Computed values

PdCrO2 delafossite by PBE+D3 → formation enthalpy -1.36 eV/atom
orthorhombic Ga2Sn2S5 (space group Pna21, No. 33) by optB86b-vdW → formation enthalpy -0.64 eV/atom
pyrochlore Sn2Ta2O7 by DFT (PBE) → formation enthalpy -2.21 eV/atom
half-Heusler HfPtSn by LAK → formation enthalpy -1.00 eV/atom
Cr5Si3 (space group I4/mcm) by r2SCAN0 → formation enthalpy -0.05 eV/atom; vs measured: formation enthalpy = -211.4 kJ/mol (tetragonal)
β1-trinickel silicide by r2SCAN0 → formation enthalpy -0.27 eV/atom; vs measured: formation enthalpy = -149 kJ/mol (298 K)
cubic cobalt triphosphide (CoP3) (space group Im-3, No. 204) by r2SCAN-L → formation enthalpy -0.49 eV/atom; vs measured: formation enthalpy = -65 kcal/mol (298 K)
monoclinic Rb3Nb2AsSe11 (space group Cc, No. 9) by r2SCAN+D4 → formation enthalpy -0.86 eV/atom
Rb2Zn3(SeO3)4 (space group P21/c) by rev-vdW-DF2 → formation enthalpy -1.29 eV/atom
cubic SrTiO3 (space group Pm-3m) by r2SCAN meta-GGA → formation enthalpy -3.45 eV/atom; vs measured: formation enthalpy = -1670.7 kJ/mol (cubic, 298 K)
δ-tantalum(III) nitride by revPBE+D3 → formation enthalpy -0.95 eV/atom; vs measured: TaN (phase not stated): formation enthalpy = -252.4 kJ/mol (298 K)
monoclinic LiCrGe2O6 (space group P21/c, No. 14) by LAK → formation enthalpy -2.11 eV/atom
spinel LiTi2O4 (space group Fd-3m) by LAK → formation enthalpy -3.11 eV/atom
orthorhombic indium monoiodide (InI) (space group Cmcm, No. 63) by RPBE (remark: it relaxed far from the starting structure) → formation enthalpy -0.52 eV/atom; vs measured: formation enthalpy = -116.3 kJ/mol (298 K)
orthorhombic YFO (space group Pnma, No. 62) by B3LYP → formation enthalpy -2.87 eV/atom
monoclinic Ca5(BO3)3F (space group Cm, No. 8) by DFT (PBEsol) → formation enthalpy -3.06 eV/atom
rocksalt yttrium monosulphide by vdW-DF2 → formation enthalpy -2.08 eV/atom
hexagonal Lu5Ge3 (space group P63/mcm, No. 193) by BEEF-vdW → formation enthalpy -0.74 eV/atom; vs measured: formation enthalpy = -744.8 kJ/mol (298.15 K)
orthopyroxene-type manganese metagermanate by rVV10 → formation enthalpy -1.63 eV/atom
cubic dithallium trioxide (Tl2O3) (space group Ia-3, No. 206) by r2SCAN meta-GGA → formation enthalpy -0.76 eV/atom; vs measured: formation enthalpy = -394.6 kJ/mol (298.15 K)
Mg4Nb2O9 (space group P-3c1) by BLYP → formation enthalpy -2.92 eV/atom; vs measured: formation enthalpy = -4424 kJ/mol (powder, DSC heat of reaction of MgO with Nb2O5)
cubic beryllium telluride (BeTe) (space group F-43m, No. 216) by HSE06, corrected for spin-orbit coupling → formation enthalpy -0.49 eV/atom
monoclinic lithium trivanadate (LiV3O8) (space group P21/m, No. 11) by revPBE → formation enthalpy -2.19 eV/atom
orthorhombic gadolinium orthoaluminate by vdW-DF-cx → formation enthalpy -3.47 eV/atom; vs measured: formation enthalpy = -1785 kJ/mol (perovskite, 298 K)